DFT-LDA predicts that Ti2TaC2N (P-3m1) has an E_form of -1.3 eV/atom.
GGA-PBEsol gives Na2HgO2 (I4/mmm) an E_form of -1.1 eV/atom.
GGA-PBEsol gives Heusler ZrCu2Al an E_form of -0.4 eV/atom.
rSCAN gives thallium antimony telluride (R-3m) an E_form of -0.2 eV/atom.
MACE-MPA-0 (machine-learned potential) predicts that half-Heusler HfPtGe (F-43m) has an E_form of -1.0 eV/atom.
r²SCAN predicts that NaCdSi (P4/nmm) has an E_form of 0.1 eV/atom.
GGA-PBEsol gives CsCl-type VMn an E_form of -0.3 eV/atom.
r²SCAN gives L10 titanium aluminide an E_form of -0.5 eV/atom. In experiments on it, the formation enthalpy is -72.7 kJ/mol.
PET-OMat-S (machine-learned potential) predicts that RhAl3 (Pm-3m) has an E_form of -0.5 eV/atom.
r²SCAN gives AgNiAl3 (P3m1) an E_form of -0.3 eV/atom.
GGA-PBEsol predicts that HfSiSe4 (I41/amd) has an E_form of -0.7 eV/atom.
BLYP predicts that MgIn2GeN4 (I-4) (remark: doubtful: it includes the strain energy of another functional's geometry) has an E_form of -0.1 eV/atom.
r²SCAN predicts that AlB2-type TiB2 (P6/mmm) has an E_form of -1.1 eV/atom. Experiment gives TiB2 (P6/mmm) a formation enthalpy of -72 kcal/mol (298 K).
GGA-PBE predicts that ScGa2AlN4 (P-4m2) has an E_form of -0.9 eV/atom.
r²SCAN gives ScCuS2 (P3m1) an E_form of -1.5 eV/atom.
GGA-PBE predicts that ZrNb2B6 (R-3m) has an E_form of -0.8 eV/atom.
GGA-PBEsol gives Sr3PbSe4 (Pm-3m) an E_form of -1.7 eV/atom.
DFT-LDA predicts that Mg3S2 (R32) has an E_form of -0.7 eV/atom.
PET-MAD-S 1.6 (machine-learned potential) predicts that Hf2TiN3 (P-3m1) has an E_form of -1.9 eV/atom.
GGA-PBE predicts that CdSe (Fm-3m) has an E_form of -0.5 eV/atom. Measurements on CdSe (α, P63mc) find a formation enthalpy of -136.6 kJ/mol (298.15 K, emf).
r²SCAN gives KICl2 (R-3m) an E_form of -1.2 eV/atom.
MACE-MPA-0 (machine-learned potential) gives ordered Ta0.5Nb0.5Mo (Fm-3m) an E_form of -0.2 eV/atom.
r²SCAN gives Sr6SnPbO2 (Fm-3m) (remark: doubtful: it includes the strain energy of another functional's geometry) an E_form of -1.7 eV/atom.
GGA-PBE predicts that IrCu (P-6m2) has an E_form of 0.1 eV/atom.